Computed values

| crystal | space group | case | expt. | functional | result |
|---|---|---|---|---|---|
| TlGeN2 | P63/mmc | at 1.5 GPa | - | DFT (PBEsol) | length of lattice vector a 3.531 Å; length of lattice vector c 11.77 Å; crystal density 7.973 g/cm^3; average distance from each atom to its closest neighbor 1.903 Å; shortest bond length from Tl to its first coordination sphere 2.362 Å; largest Tl–ligand distance in the first coordination shell 2.362 Å |
| In2BSb3 | Imm2 | - | - | r2SCAN meta-GGA | length of lattice vector a 4.263 Å; lattice parameter b 12.94 Å; length of lattice vector c 6.242 Å; crystal density 5.844 g/cm^3; average distance from each atom to its closest neighbor 2.486 Å; shortest bond length from B to its first coordination sphere 2.288 Å |
| BaNi5Sb3 | Cmcm | - | - | DFT (PBE) | length of lattice vector a 4.090 Å; lattice parameter b 12.94 Å; length of lattice vector c 12.65 Å |
| rubidium graphite (RbC8) | P6/mmm | - | - | DFT (PBE) | length of lattice vector a 4.973 Å; crystal density 2.414 g/cm^3; average distance from each atom to its closest neighbor 1.637 Å; shortest bond length from Rb to its first coordination sphere 3.250 Å; largest Rb–ligand distance in the first coordination shell 3.250 Å |
| MnZrO3 | R3c | - | - | DFT (PBE) | length of lattice vector a 5.403 Å; length of lattice vector c 14.57 Å; crystal density 5.250 g/cm^3; average distance from each atom to its closest neighbor 2.067 Å |
| Co3NiCu | R3m | - | - | DFT (PBEsol) | length of lattice vector a 2.454 Å; length of lattice vector c 30.39 Å; crystal density 9.401 g/cm^3; average distance from each atom to its closest neighbor 2.428 Å; shortest bond length from Cu to its first coordination sphere 2.454 Å; largest Cu–ligand distance in the first coordination shell 2.530 Å |
| La5YO9 | R3 | - | - | DFT (PBE) | length of lattice vector a 6.748 Å; length of lattice vector c 18.41 Å; crystal density 6.363 g/cm^3; average distance from each atom to its closest neighbor 2.379 Å; shortest bond length from La to its first coordination sphere 2.352 Å; largest La–ligand distance in the first coordination shell 2.757 Å |
| NbSF2 | P4/mmm | -4.5% biaxial strain in the (001) plane | - | DFT (PBEsol) | length of lattice vector a 3.869 Å; length of lattice vector c 4.703 Å; crystal density 3.843 g/cm^3; average distance from each atom to its closest neighbor 2.039 Å; shortest bond length from Nb to its first coordination sphere 1.935 Å; largest Nb–ligand distance in the first coordination shell 1.935 Å |
| Mg2Zn3O5 | I-4m2 | -1.5% uniaxial strain along [001] | - | DFT (PBEsol) | length of lattice vector a 3.258 Å; length of lattice vector c 22.31 Å; crystal density 4.555 g/cm^3; average distance from each atom to its closest neighbor 1.971 Å; shortest bond length from Zn to its first coordination sphere 1.974 Å; largest Zn–ligand distance in the first coordination shell 1.977 Å |
| marcasite-type OsAs2 | - | +0.5% biaxial strain in the (010) plane | OsAs2 (Pnnm): a = 5.406, b = 6.175, c = 2.994 Å (298 K, diffraction, on the paper's own axes); unstrained OsAs2 (loellingite, Pnnm): density = 11.191 g/cm³ | DFT (PBEsol) | length of lattice vector a 5.455 Å; lattice parameter b 6.182 Å; length of lattice vector c 3.025 Å; crystal density 11.07 g/cm^3; average distance from each atom to its closest neighbor 2.443 Å; shortest bond length from Os to its first coordination sphere 2.443 Å |
| rutile iridium oxide | - | - | a = 4.49, c = 3.14 Å (rutile), density = 11.7 g/cm³ | DFT (PBEsol) | length of lattice vector a 4.485 Å; length of lattice vector c 3.165 Å; crystal density 11.70 g/cm^3; average distance from each atom to its closest neighbor 1.959 Å |
| V9GaGe2 | Pmmm | - | - | DFT (PBE) | length of lattice vector a 4.769 Å; lattice parameter b 4.773 Å; length of lattice vector c 14.33 Å |
| Hf4C3N | Cmmm | +3% uniaxial strain along [100] | - | DFT (PBEsol) | length of lattice vector a 6.672 Å; lattice parameter b 9.116 Å; length of lattice vector c 3.215 Å; crystal density 12.97 g/cm^3; average distance from each atom to its closest neighbor 2.278 Å; shortest bond length from Hf to its first coordination sphere 2.275 Å |
| Hg4ZnS5 | R3m | - | - | DFT (PBE) | length of lattice vector a 4.151 Å; length of lattice vector c 51.20 Å; crystal density 6.701 g/cm^3; average distance from each atom to its closest neighbor 2.515 Å; shortest bond length from S to its first coordination sphere 2.346 Å; largest S–ligand distance in the first coordination shell 2.582 Å |
| InGaZnO4 | R3m | +1.6% biaxial strain in the (0001) plane | InGaZnO4 (amorphous): density = 5.9 g/cm³ (film, X-ray reflectivity) | DFT (PBE) | length of lattice vector a 3.410 Å; length of lattice vector c 25.71 Å; crystal density 6.040 g/cm^3; average distance from each atom to its closest neighbor 2.014 Å; shortest bond length from In to its first coordination sphere 2.228 Å; largest In–ligand distance in the first coordination shell 2.236 Å |
| copper gallium oxide (CuGaO2) | R3m | +0.5% uniaxial strain along [1-100] | unstrained CuGaO2 (R-3m): density = 6.034 g/cm³ (X-ray) | DFT (PBEsol) | length of lattice vector a 3.256 Å; length of lattice vector c 15.60 Å; crystal density 5.775 g/cm^3; average distance from each atom to its closest neighbor 1.898 Å; shortest bond length from Cu to its first coordination sphere 1.947 Å; largest Cu–ligand distance in the first coordination shell 1.957 Å |
| PbBi2RuO6 | Pmm2 | - | - | r2SCAN meta-GGA | length of lattice vector a 3.979 Å; lattice parameter b 7.342 Å; length of lattice vector c 5.627 Å; crystal density 8.307 g/cm^3; average distance from each atom to its closest neighbor 2.064 Å; shortest bond length from Ru to its first coordination sphere 1.793 Å |
| SmYO2F2 | R3m | - | - | DFT (PBEsol) | length of lattice vector a 3.822 Å; length of lattice vector c 19.06 Å; crystal density 6.391 g/cm^3; average distance from each atom to its closest neighbor 2.314 Å |
| Sn2Ge2S3Te | - | sheet | - | rev-vdW-DF2 | length of lattice vector a 3.943 Å; lattice parameter b 4.697 Å; average distance from each atom to its closest neighbor 2.563 Å; thickness t measured between outermost atomic centres 8.022 Å |
| Ge2Al2Te5 | P-3m1 | -1.2% biaxial strain in the (0001) plane | - | rev-vdW-DF2 | length of lattice vector a 4.055 Å; length of lattice vector c 17.01 Å; crystal density 5.739 g/cm^3; average distance from each atom to its closest neighbor 2.848 Å; shortest bond length from Te to its first coordination sphere 2.719 Å; largest Te–ligand distance in the first coordination shell 2.988 Å |
| CaGdPt2B2 | Pmc21 | - | - | PBE+U | length of lattice vector a 4.372 Å; lattice parameter b 7.271 Å; length of lattice vector c 6.549 Å |
| Ge5S4Se6 | P-3m1 | +3.6% biaxial strain in the (0001) plane | - | rev-vdW-DF2 | length of lattice vector a 3.671 Å; length of lattice vector c 28.19 Å; crystal density 4.872 g/cm^3; average distance from each atom to its closest neighbor 2.559 Å; shortest bond length from S to its first coordination sphere 2.508 Å; largest S–ligand distance in the first coordination shell 2.519 Å |
| SnGeSSe | Pm | -1.5% biaxial strain in the (001) plane | - | r²SCAN+rVV10 | length of lattice vector a 4.447 Å; lattice parameter b 3.817 Å; length of lattice vector c 11.21 Å; crystal density 5.276 g/cm^3; average distance from each atom to its closest neighbor 2.547 Å; shortest bond length from S to its first coordination sphere 2.438 Å |
| Hf6NiSb2 | P-62m | +0.5% biaxial strain in the (0001) plane | unstrained Hf6NiSb2 (P-62m): a = 7.656, c = 3.621 Å (single crystal, single-crystal X-ray diffraction) | DFT (PBEsol) | length of lattice vector a 7.661 Å; length of lattice vector c 3.556 Å; crystal density 12.62 g/cm^3; average distance from each atom to its closest neighbor 2.774 Å; shortest bond length from Ni to its first coordination sphere 2.561 Å; largest Ni–ligand distance in the first coordination shell 2.561 Å |
| Co5Cu3 | P-6m2 | - | - | DFT (PBE) | length of lattice vector a 2.515 Å; length of lattice vector c 16.57 Å; crystal density 8.877 g/cm^3; average distance from each atom to its closest neighbor 2.485 Å; shortest bond length from Cu to its first coordination sphere 2.515 Å; largest Cu–ligand distance in the first coordination shell 2.591 Å |
| Cd2SSe | P-4m2 | +1.5% biaxial strain in the (001) plane | - | DFT (PBEsol) | length of lattice vector a 4.278 Å; length of lattice vector c 5.827 Å; crystal density 5.230 g/cm^3; average distance from each atom to its closest neighbor 2.568 Å; shortest bond length from Cd to its first coordination sphere 2.547 Å; largest Cd–ligand distance in the first coordination shell 2.630 Å |
| MgTiGeO5 | Amm2 | -1.2% biaxial strain in the (010) plane | - | DFT (PBEsol) | length of lattice vector a 9.763 Å; lattice parameter b 3.719 Å; length of lattice vector c 9.614 Å; crystal density 4.277 g/cm^3; average distance from each atom to its closest neighbor 1.877 Å; shortest bond length from Mg to its first coordination sphere 1.941 Å |
| Mo3Ni2Si | Fd-3m | - | - | DFT (PBE) | length of lattice vector a 10.83 Å |
| TiCoNi2Al2 | Amm2 | at 4 GPa | - | r2SCAN meta-GGA | length of lattice vector a 4.035 Å; lattice parameter b 4.025 Å; length of lattice vector c 8.910 Å; crystal density 6.384 g/cm^3; average distance from each atom to its closest neighbor 2.404 Å; shortest bond length from Ni to its first coordination sphere 2.379 Å |
| In2Al2O3S3 | R3 | at 5 GPa | - | DFT (PBE) | length of lattice vector a 5.712 Å; length of lattice vector c 15.20 Å; crystal density 4.962 g/cm^3; average distance from each atom to its closest neighbor 2.143 Å; shortest bond length from In to its first coordination sphere 2.359 Å; largest In–ligand distance in the first coordination shell 2.653 Å |
| Mo5Ge3 | I4/mcm | -0.8% biaxial strain in the (001) plane | unstrained Mo5Ge3 (W5Si3 type, I4/mcm): a = 9.837, c = 4.973 Å | DFT (PBE) | length of lattice vector a 9.813 Å; length of lattice vector c 5.026 Å; crystal density 9.575 g/cm^3; average distance from each atom to its closest neighbor 2.562 Å; shortest bond length from Ge to its first coordination sphere 2.513 Å; largest Ge–ligand distance in the first coordination shell 2.851 Å |
| LiAgNb2O6 | R3 | - | - | DFT (PBE) | length of lattice vector a 5.351 Å; length of lattice vector c 15.43 Å; crystal density 5.166 g/cm^3; average distance from each atom to its closest neighbor 1.975 Å; shortest bond length from O to its first coordination sphere 1.897 Å; largest O–ligand distance in the first coordination shell 1.911 Å |